Computed values

formula, space group, case, method, remark, result, measured
GaAlNSb, Pmm2, -, DFT-PBE, -, density ρ 5.047 g/cm³; mean nearest-neighbor separation 2.154 angstrom; unit-cell edge length a 3.172 angstrom; b 4.111 angstrom; c lattice constant 5.867 angstrom; average of the 4 shortest interatomic distances from the Sb site 2.814 angstrom, -
niobium ruthenium oxide (NbRu₃O₈), "Cmmm, no. 65", under biaxial strain of +2% in the (100) plane, DFT-PBE, doubtful, strain energy 12.78 meV per atom, -
ordered YSc₀.₅Al₀.₅N₂, "P4mm, no. 99", -, DFT-PBEsol, -, softest optical mode frequency at q = 0 (negative if unstable) -255.4 cm⁻¹, -
palladium nickel silicide (PdNi₃Si₄), "Pm, no. 6", -, DFT-PBE, -, unit-cell edge length a 5.312 angstrom; b 3.367 angstrom; c lattice constant 5.798 angstrom; density ρ 6.323 g/cm³; mean nearest-neighbor separation 2.322 angstrom; angle between the a and c axes of the conventional cell 90.28 °, -
Sn₂HgSeTe₂, "P3̄m1, no. 164", under biaxial strain of -1% in the (0001) plane, DFT-PBE, -, unit-cell edge length a 4.376 angstrom; c lattice constant 10.70 angstrom; density ρ 7.222 g/cm³; mean nearest-neighbor separation 3.074 angstrom; distance from mercury to the closest atom in its first coordination shell 3.111 angstrom; longest Hg bond length in the first coordination shell 3.111 angstrom, -
SiSn, F-43m, -, DFT-PBE, -, enthalpy of formation 0.2 eV atom⁻¹, -
lead titanium tin oxide (Pb₂TiSnO₆), "Amm2, no. 38", -, DFT-PBEsol, -, volume 13 A^3/atom, -
WN, C2/m, -, DFT-PBE, -, volume 11 A^3/atom, WN (P-6m2): volume 10.23 Å³/atom (diffraction)
Fe3Ge, Pm-3m, -, PBE+rVV10L, -, density of states within about 0.2 eV of the Fermi energy 0.709 states/eV per atom; average Fermi velocity 2.500 10⁵ m/s; spin polarization near the Fermi level -62.77 %; largest local magnetic moment (spin contribution) 2.133 μ_B, "ordered moment 2.2 μB (for Fe, by magnetisation measurements)"
stannous telluride, "R3̄m, no. 166", using the GeTe cell parameters, DFT-PBEsol, doubtful, density of states within about 0.2 eV of the Fermi energy 0.117 states/eV per atom, -
hcp columbium, "P6₃/mmc, no. 194", -, EAM (force field), doubtful: it relaxed to a cell whose proportions differ from the given one's by over 8%, volume 18 A^3/atom, Nb (Im-3m): volume 18.56 Å³/atom (diffraction)
ordered AlP₀.₅As₀.₅, "R3m, no. 160", -, PET-OMat-S (machine-learned potential), -, polycrystalline shear wave velocity 3.780 km s⁻¹; ΘD (elastic) 445.1 K, -
hcp cobalt metal, -, uniaxial [0001] strain of +2%, DFT-PBE, -, net magnetic moment μ 1.6 μB/atom, unstrained Co (P63/mmc): saturation moment per atom 1.7 μB (bulk)
Ba2Sb2O5, P21/c, -, DFT-r2SCAN, -, computed minimum direct band gap 2.046 eV, -
rhombohedral tetraaluminium tricarbide, -, under biaxial strain of +1.5% in the (0001) plane, PET-OMAD-S (machine-learned potential), -, strain energy 6.579 meV per atom; mean in-plane normal stress in the tension-positive convention 5.902 GPa, -
SnGeN2, Ima2, +0.5% biaxial strain in the (001) plane, PBE0@PBE, "doubtful: the step to a band edge, which was taken from another method's bands, may not hold here", computed bandgap energy 2.0 eV, -